Simulation summary

* Hf3NiIr2Zn2Al (space group Amm2): r2SCAN volume 16.2 Å³ per atom
* cubic CsAg3ZrSe4 (space group P-43m, #215): r2SCAN+rVV10 volume 32.3 Å³ per atom
* triclinic barium hexafluoroantimonate (space group P-1, #2): r2SCAN+rVV10 volume 13.9 Å³ per atom
* monoclinic C40H16Br2N8O2 (space group C2, #5): r2SCAN+rVV10 volume 11.9 Å³ per atom
* monoclinic Rb6Au2ICl3 (space group C2/m, #12): r2SCAN+rVV10 volume 38.9 Å³ per atom
* orthorhombic Sc6Pd5Ga (space group Cmmm, #65): r2SCAN volume 18.0 Å³ per atom
* triclinic KInSiSe3 (space group P-1, #2): r2SCAN+rVV10 volume 29.0 Å³ per atom
* SrCa4O5 (space group C2/m): r2SCAN volume 14.5 Å³ per atom
* SrCuVSe3 (space group P21/m): r2SCAN volume 22.1 Å³ per atom
* Y8PdGe3Te4 (space group R-3m): r2SCAN+rVV10 volume 27.2 Å³ per atom
* triclinic K2NpPuBr8 (space group P-1, #2): r2SCAN+U volume 39.3 Å³ per atom
* cubic Tl2ZnCoF6 (space group Fm-3m, #225): r2SCAN+U volume 14.1 Å³ per atom
* monoclinic Y2Mg3Pt4 (space group P2_1/c, #14): r2SCAN volume 19.5 Å³ per atom
* tetragonal Hf2Rh2Au (space group P4/mbm, #127): r2SCAN volume 17.6 Å³ per atom
* La3S5 (space group P63/mcm): r2SCAN volume 24.0 Å³ per atom
* tetragonal Sc5CuIn4 (space group P4/mmm, #123): r2SCAN volume 21.3 Å³ per atom
* C14 Laves phase TiFe2: r2SCAN volume 13.3 Å³ per atom; vs expt.: volume = 12.89 Å³/atom (diffraction)
* rhombohedral K3La3HfSe8 (space group R-3m, #166): r2SCAN+rVV10 volume 32.5 Å³ per atom
* C7H13N3O5 (space group P21): r2SCAN+rVV10 volume 8.2 Å³ per atom
* tetragonal Y5ZnGa2 (space group I4/mcm, #140): r2SCAN volume 26.1 Å³ per atom
* Zn2NCl (space group I-42d): r2SCAN volume 16.4 Å³ per atom
* Li7SbO6 (space group P1): r2SCAN volume 9.0 Å³ per atom; vs expt.: Li7SbO6 (R3): volume = 9.05 Å³/atom (diffraction)
* rhombohedral Cs2RbOs3O12 (space group R-3m, #166): r2SCAN volume 16.1 Å³ per atom
* monoclinic Rb3Sr2PuO6 (space group C2/m, #12): r2SCAN+U volume 18.6 Å³ per atom